Within WC, tetragonal RbMgBi in P4/nmm is found to have a calculated smallest valence-to-conduction band gap at the same k-point of 0.368 eV.

Within DFT-r2SCAN, the orthorhombic ScVO<sub>3</sub>(001) surface in Pnma (film thickness 10.0 Å) is found to have a highest spin magnetic moment among all atomic sites of 1.591 μ_B.

the monoclinic Ni<sub>7</sub>Si<sub>3</sub>(100) surface in C2/m (film thickness 11.9 Å) was studied in DFT-r2SCAN, where its DOS within ~0.2 eV of E<sub>F</sub> equals 0.454 states/eV per atom.

The (100) surface of ScZrIn in I4mm (4.9 Å film) was studied in vdW-DF2, where its WF equals 3.65 eV.

Within DFT-r2SCAN, neutral V<sub>W</sub> (8-fold site) in monoclinic Ta<sub>3</sub>W<sub>2</sub>Mo in Pm (36 atoms per supercell, pure elements as reference) is found to have an energy of formation of 4.26 eV.

tetragonal Rb<sub>2</sub>PBr<sub>5</sub> in I4mm was studied in PET-OMat-S (machine-learned potential), where its bulk modulus B equals 9 GPa.

tetragonal Zr<sub>2</sub>NbSi<sub>2</sub> in P4/mbm was studied in DFT-PBEsol, where its DOS within ~0.4 eV of E<sub>F</sub> equals 0.485 states/eV per atom, its VRH shear modulus G equals 111.2 GPa, its polycrystalline Young's modulus (Hill) equals 271.6 GPa, its second-order elastic constant C<sub>11</sub> equals 321.7 GPa, its second-order elastic constant C<sub>12</sub> equals 88.79 GPa and its second-order elastic constant C<sub>13</sub> equals 102.5 GPa.

N<sub>O</sub> (site 5 of 7) in monoclinic LaTi<sub>3</sub>O<sub>7</sub> in P2<sub>1</sub>/m (1-in-28 replacement) was studied in DFT-PBEsol, where its DOS within ~0.4 eV of E<sub>F</sub> equals 0.208 states/eV per atom.

Al<sub>In</sub> in monoclinic Ba<sub>2</sub>InSbSe<sub>5</sub> in P2<sub>1</sub> (with 16.7% aluminum) was studied in DFT-PBEsol, where its lattice constant a equals 4.261 angstrom, its b equals 12.99 angstrom, its cell length c equals 9.671 angstrom, its doped-site bond distance d<sub>avg</sub>, averaged over the 4 nearest neighbours equals 2.430 angstrom and its change in cell volume per atom equals -0.439 %.

Within HSEsol, a sheet of PtTeSe4 in P-1 (3 layers) is found to have an ionization energy of 5.46 eV.

Co4Pt in I4/m was studied in DFT-PBEsol, where its lattice constant a equals 5.658 angstrom, its cell length c equals 3.580 angstrom, its mass density equals 12.48 g/cc, its average nearest-neighbor distance ⟨d<sub>NN</sub>⟩ equals 2.450 angstrom and its minimum atomic pair distance r<sub>min</sub> equals 2.428 angstrom.

Within DFT-r2SCAN, Cl substituting for Se (site 4 of 4) in BaHgSe2 in Pmc21 (1 in 16) is found to have a lattice constant a of 4.404 angstrom, a b of 15.03 angstrom, a cell length c of 7.679 angstrom, a mean shortest interatomic distance from the doping site of 3.128 angstrom and a change in cell volume per atom of -0.127 %.

Cd substituting for Mn in CuMnTe2 in P-4m2 (10% Cd) was studied in DFT-r2SCAN, where its DOS within ~0.4 eV of E<sub>F</sub> equals 0.468 states/eV per atom, its spin polarization near E<sub>F</sub> equals 57.12 %, its total spin magnetic moment of the cell equals 35 μ_B and its highest spin magnetic moment among all atomic sites equals 4.308 μ_B.

Within DFT-r2SCAN, Re substituting for Zn in stannite Cu2ZnGeS4 in I-42m (1 in 5) is found to have a substitutional energy of 3.78 eV.

Within N12, neutral V<sub>Ti</sub> in cubic Ti<sub>2</sub>MoCu in Fm-3m (calculated in a cell of 32 atoms) is found to have a DOS within ~0.4 eV of E<sub>F</sub> of 0.841 states/eV per atom.

Within DFT (LDA), Zn<sub>Pt</sub> (site 1 of 4) in tetragonal WPt<sub>9</sub>In<sub>2</sub> in P4/mmm (with 2.78% zinc) is found to have a DOS within ~0.4 eV of E<sub>F</sub> of 0.499 states/eV per atom.

triclinic Mn<sub>2</sub>V<sub>2</sub>O<sub>7</sub> in P-1 was studied in DFT-PBEsol, where its highest spin magnetic moment among all atomic sites equals 3.871 μ_B. As measured, Mn2V2O7 (alpha, triclinic, P-1) has an ordered moment of 5.19 μB (single crystal, for Mn, 4 K, single-crystal neutron diffraction refinement).

orthorhombic LaY<sub>3</sub>Si<sub>4</sub> in Amm2 was studied in MACE-MPA-0 (machine-learned potential), where its ΔH<sub>f</sub> equals -0.78 eV per atom.

the monoclinic RbSb(010) surface in P2<sub>1</sub>/c (film thickness 17.9 Å) was studied in DFT-HSE06, where its calculated energy gap equals 0.00 eV. In experiments on bulk RbSb (P212121), the band gap is 0.88 eV.

Neutral V<sub>S</sub> (site 2 of 3) in hexagonal W<sub>3</sub>MoS<sub>6</sub>Se<sub>2</sub> in P-6m2 (36 atoms per supercell, pure elements as reference) was studied in rVV10, where its energy of formation equals 3.25 eV.

I substituting for Se (site 2 of 3) in HfSn3S5Se3 in Cm (1 in 6) was studied in DFT-HSE06, where its calculated maximum gap around the Fermi energy equals 0.877 eV and its calculated highest occupied to lowest unoccupied eigenvalue gap equals 0.000 eV.

Within r2SCAN+SOC, the cubic LaScAgGa(110) surface in F-43m (film thickness 12.6 Å) is found to have a DOS within ~0.2 eV of E<sub>F</sub> of 0.776 states/eV per atom.

Within r2SCAN+rVV10, neutral H<sub>i</sub> in cubic Fr<sub>2</sub>CuF<sub>6</sub> in Fm-3m (36 atoms per supercell, pure elements as reference) (remark: doubtful: the cells may differ in a second way, such as a distortion that only some of them made, so their differences needn't come from the stated change) is found to have an energy of formation of 1.63 eV.

the hexagonal Co<sub>3</sub>Ni(10-10) surface in P6<sub>3</sub>/mmc (film thickness 8.5 Å) was studied in vdW-DF-cx, where its WF equals 4.99 eV.

Within DFT-PBEsol, the cubic TiTaNbIr(110) surface in F-43m (film thickness 11.2 Å) is found to have an E<sub>surf</sub> of 2.67 J/m².

Within DFT-r2SCAN, rhombohedral In<sub>3</sub>Ga<sub>2</sub>As<sub>2</sub>Sb<sub>3</sub> in R3m is found to have a V/N of 30.0 A^3/atom.

Y2Ir3Ga in P63/mmc was studied in PET-MAD-S 1.6 (machine-learned potential) (remark: without LO-TO splitting), where its highest phonon wavenumber at q = 0 (without LO–TO splitting) equals 233 cm-1.

Within r2SCAN0, Si<sub>Ge</sub> in wurtzstannite Cu<sub>2</sub>HgGeS<sub>4</sub> (1-in-4 replacement) is found to have a calculated maximum gap around the Fermi energy of 2.289 eV and a calculated highest occupied to lowest unoccupied eigenvalue gap of 2.289 eV. When undoped Cu2HgGeS4 (high-temperature orthorhombic, Pmn21) is measured, the band gap is 1.6 eV.

Mn<sub>Mg</sub> in tetragonal MgZr<sub>6</sub>Al in P4/mmm (1-in-4 replacement) was studied in DFT-r2SCAN, where its lattice constant a equals 4.424 angstrom, its cell length c equals 8.821 angstrom, its doped-site bond distance d<sub>avg</sub>, averaged over the 12 nearest neighbours equals 3.125 angstrom and its change in cell volume per atom equals -0.555 %.

Within PET-MAD-S 1.6 (machine-learned potential), Ti<sub>2</sub>GaC MAX phase is found to have a ΔH<sub>f</sub> of -0.89 eV per atom.

cubic NaCrF<sub>6</sub> in Fm-3m was studied in r2SCAN+rVV10, where its spin polarization near E<sub>F</sub> equals 100 % and its highest spin magnetic moment among all atomic sites equals 0.980 μ_B.

Within DFT-r2SCAN, Sr substituting for Nb in Nb3Ir in Pm-3n (1 in 24) is found to have a lattice constant a of 5.177 angstrom, a doped-site bond distance d<sub>avg</sub>, averaged over the 14 nearest neighbours of 3.081 angstrom and a change in cell volume per atom of 1.755 %.